DFT results

In₂CaP₂ (R-3m) | r²SCAN (remark: without LO-TO splitting) | top zone-centre optical mode 286 1/cm
Cd₃MgTe₂SSe (Pm) | GGA-PBEsol | directionally averaged hole effective mass (harmonic mean) 0.261 m0 | shear modulus (VRH average) 14.07 GPa | Hill-averaged Young's modulus 38.30 GPa | highest phonon frequency at q = 0 for the cell used in the calculation 308.7 1/cm | formation energy referenced to the Pm phases of MgCd₃S₃Se and MgCd₃Te₃Se -2.063 meV per atom | νH 0.361
α-diplatinum silicide | GGA-PBEsol | V/N 15.3 Å³ per atom [expt.: volume 15.49 Å³/atom (diffraction)]
CdPdMgBa (R3m) | GGA-PBEsol | C13 19.52 GPa | C33 51.43 GPa | C44 11.97 GPa | νH 0.314 | vL (polycrystal) 3.190 km s⁻¹ | aggregate shear-wave velocity VS 1.661 km s⁻¹
ZnPbMg₂Se₄ (I-42m) | GGA-PBEsol (remark: without LO-TO splitting) | top zone-centre optical mode 267 1/cm
In4AsPSb2 (I-4), +2% uniaxial strain along [001], other dimensions held | r²SCAN (remark: without LO-TO splitting) | top zone-centre optical mode 291 1/cm
K2PbBi2 (Ibam) | vdW-DF2 | V/N 47.3 Å³ per atom
Bi₂HgInSb₂ (Pm) | HSE | N(E) within ~0.2 eV of EF 0.415 states/eV per atom | shear modulus (VRH average) 11.53 GPa | Hill-averaged Young's modulus 30.86 GPa | νH 0.339 | vL (polycrystal) 2.317 km s⁻¹ | aggregate shear-wave velocity VS 1.145 km s⁻¹
SnPb₂GeP₄ (I-4) | HSE | V/N 25.6 Å³ per atom
FeRu3Pt4 (I4/mmm) | PBEsol+DMFT (remark: not the ground state) | largest local d moment surviving at long times in the paramagnet 2.634 Bohr magnetons | max. d-shell μ_inst 2.843 Bohr magnetons
In4NAs3 (P3m1), at 1.5 GPa | r2SCAN+SOC | N(E) within ~0.2 eV of EF 0.066 states/eV per atom
SrGe₄O₉ (C2) | r²SCAN (remark: without LO-TO splitting) | top zone-centre optical mode 898 1/cm